Simulation summary

crystal  space group  case  method  remark  result  measured
Sc3InYN5  R3m  -  r2SCAN  -  mass per unit volume 5.531 g/cm³; mean nearest-neighbour (NN) spacing 2.287 Å; lattice parameter a 3.271 Å; c-axis length 39.73 Å; avg. NN distance at the Y site (6 neighbors) 2.380 Å  -
InPb  #123  on the lattice of InSn  AM05  -  lowest q = 0 optical phonon frequency ν<sub>opt</sub> (minus sign if imaginary) 42.43 1/cm  -
AgInGeO<sub>4</sub>  #82  -  PBEsol  doubtful  reciprocal of the direction-averaged inverse hole effective mass 3.170 m₀  -
MoSTe  Cm  -1.5% uniaxial strain along [010]  r²SCAN+D3(BJ)  without LO-TO splitting  highest optical phonon frequency at Γ 416 1/cm  -
MnFe2Si  Fm-3m  -  LDA  -  mean density of states in a window of roughly ±0.2 eV centred on E<sub>F</sub> 0.966 states/eV per atom; Fermi-surface average of v<sub>F</sub> 1.400 10⁵ m/s; spin polarization near the Fermi level 98.08 %; largest atomic spin magnetic moment 2.680 Bohr magnetons  -
Co<sub>2</sub>Al<sub>2</sub>Si  #164  -  LDA  -  volume 12.3 Å^3/atom  -
TiSiC<sub>2</sub>  #115  +1% uniaxial strain along [001]  HSE12s  -  calculated E<sub>g</sub> (direct) 0.973 eV  -
fergusonite lutetium niobate  -  -1% biaxial strain in the (001) plane  PBEsol0+SOC  -  volume 11.4 Å^3/atom  -
ZrMnCoGe  #216  -  PET-OMat-S (machine-learned potential)  -  Hill shear modulus 88.01 GPa; Hill-averaged Young's modulus 228.1 GPa; C<sub>11</sub> 331.6 GPa; C<sub>12</sub> 113.6 GPa; C<sub>44</sub> 76.26 GPa; VRH Poisson's ratio 0.296  -
CaIrGaZn  #160  -  PET-OMAD-S (machine-learned potential)  -  Hill shear modulus 22.17 GPa; Hill-averaged Young's modulus 59.62 GPa; C<sub>11</sub> 135.2 GPa; C<sub>12</sub> 92.67 GPa; C<sub>13</sub> 24.49 GPa; C<sub>33</sub> 77.16 GPa  -
Mn<sub>2</sub>RuAl<sub>2</sub>Ga  #107  -  PBEsol+DMFT  -  largest long-lived d-shell local moment in the paramagnetic state 2.744 Bohr magnetons; instantaneous d-shell moment (maximum over sites) 3.086 Bohr magnetons  -
MgCdHg<sub>4</sub>Te<sub>6</sub>  #156  +0.5% biaxial strain in the (0001) plane  MN15  -  calculated E<sub>g</sub> (direct) 1.200 eV  -
VNb<sub>2</sub>Mn<sub>3</sub>  #123  on the lattice of TaNb2Mn3  LDA (VWN)  -  mean density of states in a window of roughly ±0.2 eV centred on E<sub>F</sub> 0.429 states/eV per atom  -
Li2GaBSe4  I-4  -  HSE06  -  calculated band gap 3.48 eV  -
MgCoMn<sub>3</sub>O<sub>8</sub>  #186  -  SevenNet-l3i5 (machine-learned potential)  not the ground state  Hill shear modulus 50.39 GPa; Hill-averaged Young's modulus 133.7 GPa; C<sub>11</sub> 239.5 GPa; C<sub>12</sub> 113.1 GPa; C<sub>13</sub> 81.37 GPa; C<sub>33</sub> 158.8 GPa  -
AgCuCdSnSeS<sub>3</sub>  #1  -1.5% biaxial strain in the (010) plane  PET-MAD-S 1.6 (machine-learned potential)  without LO-TO splitting  highest optical phonon frequency at Γ 311 1/cm  -
Hg<sub>3</sub>SeTe<sub>2</sub>  #119  -0.75% uniaxial strain along [100]  BEEF-vdW  -  strain energy 0.181 meV atom⁻¹; applied uniaxial stress (σ > 0 for tension) -0.223 GPa  -
inverse perovskite Sr<sub>3</sub>SnO  -  -  r2SCAN  -  ΔH<sub>f</sub> -1.70 eV atom⁻¹  -
scheelite-type calcium tungsten oxide  -  -3% uniaxial strain along [001]  OFR2  -  strain energy 4.709 meV atom⁻¹; applied uniaxial stress (σ > 0 for tension) -3.677 GPa  -
YHTeSe  #6  -  PET-MAD-S 1.6+D3(BJ) (machine-learned potential)  -  ΔH<sub>f</sub> -1.15 eV atom⁻¹  -
Sc<sub>3</sub>Bi<sub>2</sub>S  #71  -  r2SCAN  -  mass per unit volume 6.767 g/cm³; mean nearest-neighbour (NN) spacing 2.795 Å; lattice parameter a 3.993 Å; lattice parameter b 5.830 Å; c-axis length 12.33 Å; avg. NN distance at the Bi site (6 neighbors) 2.963 Å  -
wolframite-type gallium tantalate  -  +1.2% biaxial strain in the (001) plane  B3LYP  -  calculated band gap 5.36 eV  unstrained GaTaO4 (P2/c): band gap 4.61 eV (powder, diffuse reflectance)
ordered Rb<sub>0.25</sub>K<sub>0.5</sub>Na<sub>0.25</sub>Br  #10  +3% biaxial strain in the (001) plane, other dimensions held  MACE-MPA-0 (machine-learned potential)  -  strain energy 5.870 meV atom⁻¹; mean in-plane stress (negative in compression) 0.777 GPa  -
CaMn<sub>2</sub>O<sub>5</sub>  #59  -  HSE06  -  calculated band gap 2.33 eV  -